DFT results

Ti₃VC₂N₂ (Cm), -2.4% biaxial strain in the (001) plane by DFT-PBEsol => volume 9 Å³/atom
wurtzite indium(III) antimonide, started as wurtzite by PBE+D4 => formation enthalpy 0.0 eV per atom; vs experiment: InSb (ZnS type, F-43m): formation enthalpy -30.7 kJ/mol (298 K)
HgPb2Sn (Cm), at 3 GPa by DFT (r2SCAN) => volume 27 Å³/atom
FeI₃O₉ (P6₃) by PBE+U => magnetic moment 0.0 μ_B/atom
cristobalite-type BPO4 (I-4) by DFT-PBEsol => ρ 2.738 g cm⁻³, average nearest-neighbor distance 1.478 Å, lattice parameter a 4.385 Å, c 6.674 Å, average distance from the P site to its 4 nearest neighbors 1.538 Å; vs experiment: density 2.81 g/cm³, a = 4.332, c = 6.64 Å (high-cristobalite type, X-ray diffraction)
Co3InO6 (R3) by WC (remark: doubtful) => electron effective mass m* 4.02 mₑ
Ag₃Cu₃Sn₂ (R3m) by PET-OMat-S (machine-learned potential) => volume 17 Å³/atom
L12 Pt3Ag (Pm-3m) by PBE+rVV10L => volume 16 Å³/atom; vs experiment: volume 14.83 Å³/atom (diffraction)